Simulation summary

hexagonal MoP [P6_3/mmc] | SevenNet-0 (machine-learned potential) | V/N 14.7 Å³/atom [observed: MoP (P-6m2): volume 14.35 Å³/atom (diffraction)]